## C6H8O2 (C2/c), at 4 GPa
rVV10 results
volume: 7 Å³ per atom
experimental value: C6H8O2 (C2/c) at ambient pressure: volume 9.31 Å³/atom (150 K, diffraction)

## triclinic CuV2O6 (copper metavanadate) (P-1), -0.8% isotropic strain within the (001) plane
PBEsol results
largest spin moment on one atom: 0.562 μB
energy relative to the unstrained cell: 0.594 meV/atom
mean in-plane stress, positive in tension: -0.928 GPa
experimental value: unstrained CuV2O6 (triclinic, P-1): ordered moment 0.7 μB (for Cu, 0 K, powder neutron diffraction with NMR extrapolation)

## tetragonal RuNi2Pt2Pd (I4mm)
PBEsol results
net moment: 0.2 μB per atom

## tau-manganese aluminum
PBEsol results
energy of formation: -0.2 eV per atom
experimental value: MnAl (phase not stated): formation enthalpy -43.4 kJ/mol